Simulation summary

Within DFT-PBEsol, Ba2CaO3 (space group C2/c) (+1.2% [001]/[010] shear strain) is found to have a static dielectric constant of 23.7.
KClF (space group I4/mmm) was studied in PBEsol+D3(BJ), where its formation energy equals -2.16 eV/atom.
LaCuSeTe (space group R-3m) was studied in DFT-r2SCAN, where its hole mass (harmonic mean over directions) equals 0.732 m_e.
SrMg3SnN4 (space group Cm) (+1.5% biaxial strain in the (001) plane) was studied in evGW@r²SCAN, where its computed band gap equals 2.52 eV.
Within DFT-PBEsol, CaAl4 (space group I4/mmm) is found to have a density of states within about 0.2 eV of the Fermi level of 0.322 states/eV per atom, a Drude plasma energy (mean over directions) of 4.735 eV, a Drude plasma energy (in the basal plane) of 5.290 eV, a Drude plasma energy (along c) of 3.359 eV, a resistivity times mean free path, ρλ (mean over directions) of 16.96 10⁻¹⁶ Ω m² and a resistivity times mean free path, ρλ (in the basal plane) of 14.21 10⁻¹⁶ Ω m².
Within DFT (LDA), CsCl-type VRu is found to have a volume of 12.9 Å³/atom. Experimentally, it has a volume of 13.37 Å³/atom (diffraction).
Within DFT-r2SCAN, In2GaP2Sb (space group I-4m2) is found to have a hole mass (harmonic mean over directions) of 0.097 m_e.
RbMgSbI6 (space group P312) (under an applied pressure of 2 GPa) was studied in DFT-PBEsol, where its mean electronic relative permittivity equals 5.170, its long-wavelength refractive index (mean over directions) equals 2.274 and its birefringence (extraordinary less ordinary index) equals -0.166.
Within r²SCAN+D3(BJ)-ATM, ordered Zn0.25Mg0.75S0.75Se0.25 (space group R3m) (cell parameters taken from CdMg3S3Se) is found to have a mean electronic relative permittivity of 4.281, a long-wavelength refractive index (mean over directions) of 2.069 and a birefringence (extraordinary less ordinary index) of -0.031.
Within DFT-r2SCAN, TaTiSi2C4 (space group P3m1) (remark: without LO-TO splitting) is found to have a highest zone-center phonon frequency of 839 cm-1.
Mg8SeTe7 (space group P3m1) was studied in DFT-r2SCAN, where its hole mass (harmonic mean over directions) equals 0.674 m_e.
Within DFT-r2SCAN, FeRuSi8 (space group Cmmm) is found to have a density of states within about 0.2 eV of the Fermi level of 0.335 states/eV per atom, a shear modulus (Hill average) of 78.07 GPa, a Young's modulus (Hill average) of 200.4 GPa, a Poisson's ratio (Hill average) of 0.283, a longitudinal speed of sound in a polycrystal of 7.775 km/s and a transverse speed of sound in a polycrystal of 4.275 km/s.